Simulation summary

1. YFe$_{6}$Al$_{6}$ in Immm, No. 71: DFT-r2SCAN magnetisation 0.78 T, spin polarisation at Fermi level 5 %
2. InTaVO$_{6}$ in C2/c, No. 15: r2SCAN+U magnetisation 0.11 T
3. K$_{3}$NaMn$_{2}$Cl$_{9}$ in P$\bar{3}$m1, No. 164: r2SCAN+U+rVV10 magnetisation 0.28 T, spin polarisation at Fermi level 100 %
4. GdPdPtIn in P63mc: DFT-r2SCAN magnetisation 1.03 T, spin polarisation at Fermi level 7 %
5. Na2Mn(SO4)2·4H2O in P21/c: r2SCAN+U magnetisation 0.23 T
6. Sr$_{5}$In$_{3}$ in I4/mcm, No. 140: DFT-r2SCAN magnetisation 0.011 T, spin polarisation at Fermi level 24 %
7. ScNi9Ge2 in P4/mmm: DFT-r2SCAN magnetisation 0.080 T, spin polarisation at Fermi level -57 %
8. Na$_{2}$CrPN$_{4}$ in I$\bar{4}$, No. 82: DFT-r2SCAN magnetisation 0.12 T, spin polarisation at Fermi level 100 %
9. Na$_{2}$MnBr$_{6}$ in P2$_{1}$/c, No. 14: r2SCAN+U+rVV10 magnetisation 0.15 T
10. Sc$_{8}$NiSn$_{2}$ in C2/m, No. 12: DFT-r2SCAN magnetisation 0.090 T, spin polarisation at Fermi level 2 %
11. B1 cerium nitride: DFT-r2SCAN magnetisation 0.25 T, spin polarisation at Fermi level 66 %
12. Mn$_{5}$Si in C2/m, No. 12: DFT-r2SCAN magnetisation 0.084 T, spin polarisation at Fermi level -38 %
13. Co2AgZn3 in Cmmm: DFT-r2SCAN magnetisation 0.45 T, spin polarisation at Fermi level 20 %
14. Ba$_{4}$SrAu in P2$_{1}$/m, No. 11: DFT-r2SCAN magnetisation 0.025 T, spin polarisation at Fermi level 4 %
15. CsInPuSe$_{3}$ in P2$_{1}$/m, No. 11: r2SCAN+rVV10 magnetisation 0.26 T, spin polarisation at Fermi level 87 %
16. Cu$_{2}$Cl$_{3}$ in Cc, No. 9: r2SCAN+U magnetisation 0.11 T
17. Ti$_{6}$PdGe in Pm$\bar{3}$, No. 200: DFT-r2SCAN magnetisation 0.048 T, spin polarisation at Fermi level -14 %
18. CrTi$_{3}$Sb$_{2}$(PO$_{4}$)$_{6}$ in P1, No. 1: r2SCAN+U magnetisation 0.050 T
19. Nb2Rh3In2 in R-3m: DFT-r2SCAN magnetisation 0.11 T, spin polarisation at Fermi level 46 %
20. Na$_{2}$CePuBr$_{8}$ in P2/m, No. 10: r2SCAN+U magnetisation 0.17 T
21. Mn2TaAl in P4/mmm: DFT-r2SCAN magnetisation 0.92 T, spin polarisation at Fermi level 8 %
22. CeMnI6 in P-31m: r2SCAN+U+rVV10 magnetisation 0.18 T
23. K$_{3}$La$_{2}$CeS$_{6}$ in C2/m, No. 12: r2SCAN+rVV10 magnetisation 0.034 T
24. Ti3AuIn2 in P4/mmm: DFT-r2SCAN magnetisation 0.087 T, spin polarisation at Fermi level 19 %
25. Ta$_{2}$Co$_{3}$Au$_{2}$ in R$\bar{3}$m, No. 166: DFT-r2SCAN magnetisation 0.20 T, spin polarisation at Fermi level 9 %
26. B2 VRu: DFT-r2SCAN magnetisation 0.35 T, spin polarisation at Fermi level 70 %
27. CePtAl in Pnma: DFT-r2SCAN magnetisation 0.21 T, spin polarisation at Fermi level 64 %
28. RbCr(SO4)2 in P-3: r2SCAN+U magnetisation 0.21 T [experimental value: saturation moment per atom 0.25 μB (powder, 1.8 K, magnetisation against field)]
29. Ba6Si2Sb in Immm: DFT-r2SCAN magnetisation 0.019 T, spin polarisation at Fermi level -8 %
30. TiCoPt$_{2}$ in I4/mmm, No. 139: DFT-r2SCAN magnetisation 0.37 T, spin polarisation at Fermi level 1 %
31. VMnAs in Amm2, No. 38: DFT-r2SCAN magnetisation 0.061 T, spin polarisation at Fermi level 9 %
32. Ni5Pt in P-62m: DFT-r2SCAN magnetisation 0.70 T, spin polarisation at Fermi level -79 %